Computed values

formula; symmetry; expt.; theory; remark; energy of formation [eV per atom]
wurtzite zinc telluride; -; ZnTe (F-43m): formation enthalpy -120 kJ/mol, or -0.61 eV/atom (298 K, thermochemical tables); PBE; -; -0.46
MoTiB₃; Cmcm; -; PBEsol; -; -0.67
HfGa₂CdO₆; P3̄m1; -; PBE+D3(BJ); -; -2.15
Nb₂LiKSe₆; R32; -; TPSS; doubtful: it includes the strain energy of another functional's geometry; -0.73